FeCr2S4 (Fd-3m): calculated and measured properties

Formation energy. Experiment gives -566.8 kJ/mol, or -0.8392 eV/atom (formation enthalpy, daubreelite, 298.15 K), -488.4 kJ/mol, or -0.7231 eV/atom (formation enthalpy, powder, 298.15 K, solid-state galvanic cell EMF) and -488 kJ/mol, or -0.723 eV per atom (formation enthalpy, at 298 K, by galvanic cell measurements). Calculations give -0.621 eV/atom with DFT-PBEsol.

Volume. In the lab it is 17.83 Å³/atom (diffraction) and 17.85 Å³/atom (diffraction). Calculations give 16.28 Å³/atom with DFT-PBEsol, 17.73 Å³/atom with PET-OMat-S (machine-learned potential) and 16.88 Å³/atom with SevenNet-0 (machine-learned potential).

Lattice constant a. Experiment gives 9.97 Å (spinel), 9.966 Å (daubreeite, spinel type, 298 K, X-ray diffraction), 9.998 Å (spinel) and 9.995 Å (spinel). Calculations give 9.696 Å with DFT-PBEsol.

Density. Experiment gives 3.81 g/cm³ (daubreelite, spinel) and 3.866 g/cm³ (daubreeite, spinel type, 298 K, X-ray diffraction). Calculations give 4.198 g/cm³ with DFT-PBEsol.

Net moment. Measurements give 0.214 μB (saturation moment per atom, spinel) and 0.269 μB/atom (at 4.2 K, by magnetometry, on a single crystal). Calculations give 0.289 μB/atom with DFT (LDA), 0.286 μB/atom with DFT (r2SCAN), 0.286 μB/atom with hybrid DFT (HSE06) and 0.29 μB/atom with DFT-PBEsol.